Computed values

At the PBEsol level, the (010) surface of BaSb2 [C2/m] (5.1 Å film) shows a work function of 3.94 eV.

At the r2SCAN level, the (112̄0) surface plane of Au₆Cu [R3̄m] (7.3 Å slab) shows a work function of 5.00 eV.

At the PBEsol level, the (001) surface plane of aurostibite (gold diantimonide) (13.3 Å slab) shows a ⟨d_NN⟩ of 2.730 Å, an extent of the slab's atomic coordinates along the surface normal of 11.55 Å and a closest atom–atom distance of 2.707 Å.

At the r2SCAN level, Hf₂Al₃NbC₆ [C2] (remark: doubtful: it includes the strain energy of another functional's geometry) shows an enthalpy of mixing ΔH_mix from the C2/m end members Hf₅NbC₆ and Al₅NbC₆ of 104.1 meV atom⁻¹.

At the PBE+D3(BJ) level, an ultrathin sheet of 3R-niobium diselenide (3 layers thick) (remark: doubtful: the result may have an error that comes from the set-up or the analysis) shows a work function of 5.55 eV. Experiment gives NbSe2 (P63/mmc) a work function of 5.9 eV.

According to vdW-DF-cx, the (001) surface plane of ZrTa₂C₃ [Immm] (9.6 Å slab) has a work function of 4.21 eV.

At the r2SCAN level, TaNbP2 [Pc] shows a max. Γ phonon freq. (computed cell) of 404.7 cm^-1 and an enthalpy of mixing ΔH_mix from the I41md end members NbP and TaP of -1.084 meV atom⁻¹.

According to PBE, bromine-site tellurium in B1 sodium bromide (1-in-16 replacement) has a ΔE_sub of 3.32 eV.

According to PBEsol, CdSnSb₂ [P3m1] has a lattice parameter along the a axis of 4.606 Å, a lattice parameter c of 7.489 Å, a mass per unit volume of 5.727 g/cm^3, a ⟨d_NN⟩ of 2.786 Å and a closest atom–atom distance of 2.728 Å.

At the revTPSS level, a neutral arsenic-on-phosphorus antisite defect (next to 4 Al) in ordered In₀.₂Al₀.₈P₀.₆As₀.₄ [R3m] (40-atom supercell) shows a calculated ε(lowest unoccupied) − ε(highest occupied) of 1.202 eV.

According to r2SCAN, the (110) surface plane of ordered Cs₀.₂₅Rb₀.₇₅ [Fm3̄m] (8.0 Å slab) (remark: doubtful: the k-mesh, or the interpolation on it, may be too coarse) has a DOS within ~0.2 eV of E_F of 0.973 states/eV per atom.

According to WC, Mo₆IrPt [Pm3̄] has a DOS within ~0.4 eV of E_F of 1.096 states/eV per atom.